Compound  Symmetry  System  Method  Remark  Result  expt.
Ag2CrO4  Pnma  -  r2SCAN meta-GGA  -  cell parameter a 10.025 Å; lattice parameter b 6.945 Å; c 5.507 Å  a = 10.063, b = 7.029, c = 5.54 Å (diffraction, on the paper's own axes)
CrB-type YSi  -  -  revPBE  -  ΔHf -0.84 eV atom⁻¹  formation enthalpy = -135 kJ/mol (298 K)
GdB6  Pm-3m, cubic  -  PBE0  -  computed band gap 0.00 eV  -
3C-GaP  -  -  revTPSS  -  atomic volume 20.4 Å³ per atom  volume = 20.24 Å³/atom (diffraction)
inverse spinel Fe2CoO4  Imma, orthorhombic  -  PBE+D3  D3 may have made this false; in the model cell's axes, which needn't be the real crystal's  elastic stiffness constant C11 275 GPa; elastic stiffness constant C12 126 GPa; elastic stiffness constant C13 142 GPa; elastic stiffness constant C33 234 GPa; elastic stiffness constant C44 58.1 GPa; elastic stiffness constant C66 47.4 GPa  -
CuCa2O3  Immm, orthorhombic  -  SCAN  -  shear modulus (isotropic average) 72.2 GPa; polycrystalline Young's modulus E 182 GPa; isotropic Poisson ratio ν 0.262; elastic stiffness constant C11 194 GPa; elastic stiffness constant C12 39.5 GPa; elastic stiffness constant C13 50.6 GPa  -
beta-brass (ZnCu)  Pm-3m, cubic  -  DFT-LDA  -  ΔHf -0.11 eV atom⁻¹  formation enthalpy = -23 kJ/mol
BiRbGeS4  P2_1/c, monoclinic  -  HSE06 hybrid DFT  -  atomic volume 29.1 Å³ per atom  volume = 27.41 Å³/atom (153 K, diffraction)
RbBO2  R-3c, rhombohedral  -  DFT (PBEsol)  -  ΔHf -2.31 eV atom⁻¹  formation enthalpy = -971 kJ/mol (298 K)
C15 NbCo2  Fd-3m  -  r2SCAN+rVV10  -  cell parameter a 6.758 Å  a = 6.74 Å (Cu2Mg type (C15))
CdDyCsSe3  Cmcm, orthorhombic  -  LAK  -  atomic volume 33.0 Å³ per atom  volume = 31.00 Å³/atom (153 K, diffraction)
Lu5Si3  P63/mcm  -  B3LYP  -  cell parameter a 8.273 Å; c 6.256 Å  a = 8.241 Å (Mn5Si3 type)
FeCuS2  I-42d, tetragonal  -  OFR2  -  cell parameter a 5.210 Å; c 10.257 Å  a = 5.28, c = 10.409 Å (tetragonal)
VCl3  R-3, rhombohedral  -  PBE0  -  magnetic moment per atom 0.50 μB/atom  -
Al2Ca3Si3O12  Ia-3d, cubic  -  RPBE  -  atomic volume 11.0 Å³ per atom  volume = 10.44 Å³/atom (diffraction)
Bi3O4Cl  C2/c  -  PBE+D3  -  atomic volume 18.7 Å³ per atom  volume = 18.66 Å³/atom (293 K, diffraction)
YB4  P4/mbm, tetragonal  -  rVV10  -  atomic volume 10.2 Å³ per atom  volume = 10.16 Å³/atom (diffraction)
SnGa4Ba4Se12  P-42_1c, tetragonal  -  r2SCANh  -  computed band gap 2.53 eV  band gap = 2.16 eV (tetragonal)
rock-salt LaS  Fm-3m  -  r2SCAN+rVV10  -  cell parameter a 5.866 Å  a = 5.84 Å (rock-salt)
Ti3O5(OH)2  C2/m  -  r2SCAN+rVV10  -  crystal cohesive energy 5.99 eV atom⁻¹  -
Ga5Y3O12 garnet  -  -  revPBE+D3  -  shear modulus (isotropic average) 81.5 GPa; polycrystalline Young's modulus E 209 GPa; isotropic Poisson ratio ν 0.281; elastic stiffness constant C11 260 GPa; elastic stiffness constant C12 108 GPa; elastic stiffness constant C13 108 GPa  shear modulus = 92 GPa (garnet, single crystal, average from measured elastic constants, Brillouin scattering), Young's modulus = 235 GPa (garnet, single crystal, average from measured elastic constants, Brillouin scattering), Poisson's ratio = 0.28 (garnet, single crystal, average from measured elastic constants, Brillouin scattering), C11 = 290.3 GPa (ultrasonic velocities), C12 = 117.3 GPa (ultrasonic velocities)
Hg3Tl2Se4  C2/c, monoclinic  -  optB86b-vdW  -  computed band gap 0.91 eV  optical gap = 1.57 eV (at an unstated temperature)
CuY  Pm-3m, cubic  -  DFT-LDA  -  cell parameter a 3.382 Å  a = 3.476 Å (CsCl type, 298 K)
Li3N  P6/mmm, hexagonal  structure from r2SCAN relaxation  r2SCAN with independent particles and HSE06's gap, where absorption reaches 1 per μm  by direct transitions alone, 0.25 eV above the indirect gap  computed optical (excitonic) gap 2.25 eV  band gap = 2.18 eV (hexagonal alpha-Li3N, single crystal, optical measurement)